According to HISS, Sn$_{3}$Rh$_{3}$Zr$_{3}$LiNa$_{2}$ [Imm2, orthorhombic] has a volume per atom of 17.3 Å³ per atom. According to HSE12s, Pt$_{10}$TaHf [C2/m, monoclinic] has a volume per atom of 15.5 Å³ per atom. At the r²SCAN+SOC level, CuGaZn [P4/nmm] shows a volume per atom of 15.5 Å³ per atom. According to PBEsol, GaSc$_{6}$N$_{7}$ [Immm, orthorhombic] has a volume per atom of 10.9 Å³ per atom. According to BEEF-vdW, NiMnTe$_{4}$ [P2/m, monoclinic] has a volume per atom of 25.7 Å³ per atom. According to r2SCAN, HfNb$_{2}$C$_{3}$ [Immm, orthorhombic] has a volume per atom of 11.6 Å³ per atom. At the PBEsol level, GaTlCl$_{6}$ [R$\bar{3}$, rhombohedral] shows a volume per atom of 23.4 Å³ per atom. According to HSE12, Ti$_{2}$CdC [R3m, rhombohedral] has a volume per atom of 14.8 Å³ per atom. According to r²SCAN+SOC, Mg4RhPd2Au [R-3m] (-2% uniaxial strain along [0001]) has a volume per atom of 15.6 Å³ per atom. According to vdW-DF-cx, hcp Pd has a volume per atom of 14.8 Å³ per atom. When Pd (Fm-3m) is measured, the volume is 14.75 Å³/atom (diffraction). At the LDA level, Cs$_{3}$BS$_{3}$ [P6$_{3}$/m, hexagonal] shows a volume per atom of 46.6 Å³ per atom. In experiments on Cs3BS3 (P21/c), the volume is 33.02 Å³/atom (diffraction). According to AM05, VSi$_{2}$ [Fddd, orthorhombic] has a volume per atom of 12.4 Å³ per atom. Experiment gives VSi2 (P6422) a volume of 12.82 Å³/atom (diffraction). At the PBEsol level, WCaO$_{4}$ [I4$_{1}$/a, tetragonal] shows a volume per atom of 12.8 Å³ per atom. As measured, it has a volume of 13.03 Å³/atom (diffraction). According to r2SCAN, Al$_{2}$GaAs$_{3}$ [I$\bar{4}$m2, tetragonal] (-2% uniaxial strain along [001]) has a volume per atom of 22.7 Å³ per atom. At the r2SCAN level, Nb2Pd [I4/mcm] shows a volume per atom of 17.4 Å³ per atom. According to GFN1-xTB (tight binding), NiCo$_{3}$Si$_{4}$ [R3, rhombohedral] has a volume per atom of 11.7 Å³ per atom.